First-principles data

compound, symmetry, system, theory, remark, top zone-centre optical mode [cm^-1], measured
Pd4Ag5, Immm, -, MACE-MPA-0 (machine-learned potential), without LO-TO splitting, 159, -
wurtzite SZn, -, +1.5% (11-20) biaxial strain, PBEsol, without LO-TO splitting, 327, "unstrained SZn (F-43m): highest zone-centre phonon 277.5 cm⁻¹ (16 K, Raman scattering)"